DFT results

Task: estimate the rev-vdW-DF2 result for TlH<sub>2</sub>N (P2<sub>1</sub>/m) (+1% equibiaxial strain in (001)) (remark: doubtful: a label or description may not fit the structure that was computed).
Answer: hole effective mass (harmonic mean over directions) 0.825 m₀, energy difference ΔE with respect to the unstrained lattice 0.022 meV atom⁻¹ and average of the two in-plane principal stresses (tension taken as positive) 0.299 GPa

In experiments on Ta3Sn (A15, Pm-3n) at ambient pressure, the band gap is 0 eV (a metal, no gap).
Q: What does optB88-vdW give for Ta3Sn (Pm-3n) (at 8 GPa)?
A: The theoretical bandgap is 0.00 eV.

Q: What does DFT (PBEsol) give for Cs2SiF6 (Fm-3m) (on the lattice of Cs2RuF6)?
A: The m<sub>e</sub>* is 0.51 m₀.

Task: estimate the r2SCAN meta-GGA result for La<sub>4</sub>SbP<sub>2</sub>Se (P2/m) (cell parameters taken from La<sub>4</sub>AsP<sub>2</sub>Se).
Answer: DOS within ~0.2 eV of E<sub>F</sub> 0.290 states/eV per atom

Q: What does DFT (PBEsol) give for ordered EuZnSi<sub>0.5</sub>Ge<sub>0.5</sub> (P-6m2) (remark: doubtful: the average over energy may be far from the value at the Fermi level itself, and can even change the other way)?
A: The DOS within ~0.2 eV of E<sub>F</sub> is 1.697 states/eV per atom.

Task: estimate the PBE0 result for V<sub>2</sub>Ag<sub>2</sub>MgBaO<sub>8</sub> (P-3).
Answer: theoretical bandgap 5.10 eV

Task: estimate the RPA@r2SCAN result for RhNaS<sub>2</sub> (P-3m1).
Answer: formation enthalpy -0.97 eV atom⁻¹

In the lab, WO3 (P21/c) shows an electron mass of 0.9 m_e (298 K, approximate value).
Q: What does vdW-DF3-opt1 give for tetragonal WO<sub>3</sub> (P4/ncc)?
A: The m<sub>e</sub>* is 0.28 m₀.

Q: What does PET-OMAD-S (machine-learned potential) give for Sn<sub>2</sub>Pb<sub>5</sub>Se<sub>7</sub> (Immm) (Immm ordering, 48% unlike pairs)?
A: The total energy minus that of the Immm configuration in which 43% of pairs are unlike is 0.029 meV atom⁻¹.

Q: What does r2SCAN meta-GGA give for YTaN2O (C2/m) (remark: doubtful: it includes the strain energy of another functional's geometry)?
A: The total energy with respect to the Fmmm structure is -15.61 meV atom⁻¹.

Task: estimate the HSEsol result for MgCaS<sub>2</sub> (Pmmn).
Answer: theoretical bandgap 2.88 eV

Task: estimate the DFT (PBEsol) result for Zn<sub>4</sub>RuPt<sub>5</sub> (P4/mmm).
Answer: average volume per atom 14.2 Å3/atom

Task: estimate the r2SCAN meta-GGA result for LiLuNiPb (F-43m) (+0.5% biaxial strain in the (001) plane).
Answer: hole effective mass (harmonic mean over directions) 0.216 m₀, energy difference ΔE with respect to the unstrained lattice 0.417 meV atom⁻¹ and average of the two in-plane principal stresses (tension taken as positive) 0.766 GPa

Q: What does DFT (PBEsol) give for CdZn4S3Se2 (I-4m2)?
A: The second-order elastic constant C<sub>13</sub> is 58.88 GPa, the second-order elastic constant C<sub>33</sub> is 94.47 GPa, the second-order elastic constant C<sub>44</sub> is 36.67 GPa, the ν<sub>H</sub> is 0.326, the polycrystalline longitudinal sound velocity is 4.691 km/s and the transverse sound velocity v<sub>t</sub> of the polycrystalline aggregate is 2.384 km/s.

Task: estimate the WC result for NiCoB<sub>2</sub> (Amm2).
Answer: theoretical bandgap 0.00 eV

Q: What does SevenNet-0 (machine-learned potential) give for ordered CsBaAs<sub>0.5</sub>Sb<sub>0.5</sub> (P4mm) (remark: doubtful: it relaxed to a cell whose proportions differ from the given one's by over 8%)?
A: The average volume per atom is 49.8 Å3/atom.

In experiments on MgTe (F-43m), the band gap is 3.5 eV (quoted in the Experimental column of Table 1).
Task: estimate the WC result for zinc-blende MgTe.
Answer: theoretical lowest direct band-gap energy E<sub>dir</sub> 2.343 eV

Task: estimate the DFT (PBEsol) result for MoCu<sub>6</sub>O<sub>8</sub> (Pm-3) (-3.6% [110] uniaxial strain).
Answer: DOS within ~0.4 eV of E<sub>F</sub> 0.716 states/eV per atom, energy difference ΔE with respect to the unstrained lattice 1.698 meV atom⁻¹ and σ (uniaxial, tension positive) -1.310 GPa

Q: What does HSE12 give for SnLi<sub>2</sub>I<sub>4</sub> (P-1) (P-1 configuration)?
A: The theoretical bandgap is 3.12 eV.

Task: estimate the DFT (PBEsol) result for ordered AgGe<sub>0.5</sub>Si<sub>0.5</sub>Te<sub>2</sub> (Aem2).
Answer: energy relative to the Fmm2 ordering 38.76 meV atom⁻¹

Q: What does r2SCAN meta-GGA give for delta-Ni<sub>2</sub>Al<sub>3</sub> (shear strain of +2.25% between the [1-100] and [0001] directions)?
A: The DOS within ~0.2 eV of E<sub>F</sub> is 0.239 states/eV per atom, the energy difference ΔE with respect to the unstrained lattice is 2.072 meV atom⁻¹ and the stress in shear is 2.251 GPa.

Task: estimate the DFT (PBEsol) result for Sn<sub>3</sub>HfO<sub>8</sub> (P2) (at a pressure of 6 GPa).
Answer: m<sub>e</sub>* 0.29 m₀

Q: What does PET-OMat-S (machine-learned potential) give for PbS<sub>2</sub> (P4/nmm) (cell parameters taken from NpS<sub>2</sub>)?
A: The lowest ω<sub>opt</sub>(Γ) (< 0 if imaginary) is -34.54 cm^-1.

Task: estimate the DFT (PBEsol) result for cubic CaSiO<sub>3</sub> perovskite (-2.25% equibiaxial strain in (001)).
Answer: energy difference ΔE with respect to the unstrained lattice 12.63 meV atom⁻¹ and average of the two in-plane principal stresses (tension taken as positive) -10.35 GPa

Q: What does LDA (VWN) give for AgPt<sub>4</sub>Mg (F-43m)?
A: The theoretical bandgap is 0.00 eV.

Task: estimate the HSE06+D3(BJ) result for AlGaSe<sub>3</sub> (Cmc2<sub>1</sub>).
Answer: theoretical lowest direct band-gap energy E<sub>dir</sub> 1.819 eV

Q: What does N12-SX give for Li<sub>2</sub>RbBrCl<sub>2</sub> (Immm)?
A: The m<sub>e</sub>* is 0.41 m₀.

Task: estimate the DFT (PBEsol) result for In<sub>2</sub>SSe<sub>2</sub> (Cc) (remark: without LO-TO splitting).
Answer: highest-frequency Γ mode without LO–TO splitting 334 cm^-1

Q: What does PET-OMat-S (machine-learned potential) give for In3Ga4P3As4 (R3m)?
A: The formation enthalpy is -0.27 eV atom⁻¹.

Q: What does HSE06 hybrid DFT give for AuCo<sub>3</sub>Ca<sub>2</sub> (R-3m) (remark: doubtful)?
A: The average volume per atom is 18.6 Å3/atom.

Q: What does rev-vdW-DF2 give for ReVMo<sub>2</sub>Te<sub>8</sub> (Imm2)?
A: The m<sub>e</sub>* is 0.86 m₀.

Q: What does MACE-MPA-0 (machine-learned potential) give for TaHf<sub>3</sub>Se<sub>7</sub>Te (P3m1) (remark: doubtful: it includes the strain energy of another functional's geometry)?
A: The formation enthalpy is -1.14 eV atom⁻¹.